Formula & Symmetry & Functional & Volume [Å³/atom] & measured \\
\hline
GeTaWS7 & P1 & r²SCAN+rVV10 & 21.3 & - \\
Mg2Ga2O3 & P-3m1 & r²SCAN & 11.7 & - \\
InAl3O6 & P4_2/mcm & r²SCAN & 10.2 & - \\
Ti2Mn3CoGa2 & Pn-3m & r²SCAN & 13.6 & - \\
ScGaO2 & P2_1/c & r²SCAN & 14.0 & - \\
TiNbN2 & P63/mmc & r²SCAN & 10.1 & - \\
Zn2In2NbN5 & Pna21 & r²SCAN & 13.7 & - \\
Cr2WSe5 & P-3 & r²SCAN+rVV10 & 20.6 & - \\
La2Cu2O5 & Pnma & r²SCAN+U & 16.2 & La2Cu2O5 (Pbam): volume 12.53 Å³/atom (diffraction) \\
KAl2SbO6 & P1 & r²SCAN & 11.7 & - \\
TaVS2 & P6_3/mmc & r²SCAN+rVV10 & 14.9 & - \\
Bi2Sb3P3 & C2/c & r²SCAN+rVV10 & 28.4 & - \\
Cs2Au2Sn & I4/mmm & r²SCAN & 38.2 & - \\
ZnAl2TaS6 & P-1 & r²SCAN+rVV10 & 19.7 & - \\
Ba2SiTe4 & P2_1/m & r²SCAN & 38.2 & - \\
ZnFeAl2Te6 & P1 & r²SCAN+rVV10 & 28.4 & - \\
Ba2Ge2Bi & Pmc2_1 & r²SCAN & 36.8 & - \\
gamma-LiBO2 & - & r²SCAN & 7.1 & LiBO2 (P21/c): volume 9.26 Å³/atom (diffraction) \\
TaSn & P-3m1 & r²SCAN & 26.6 & - \\
Nb2VO3 & P4/mmm & r²SCAN+rVV10 & 11.8 & - \\
As2Se3 & R-3m & r²SCAN+D4 & 23.2 & As2Se3 (P21/c): volume 25.93 Å³/atom (diffraction) \\
RbKBa5MgFe4W2O19 & P6_3mc & r²SCAN & 15.2 & - \\
filled skutterudite LaFe4Sb12 & - & r²SCAN & 22.7 & - \\
GaAl4N5 & Pmmm & r²SCAN & 10.8 & - \\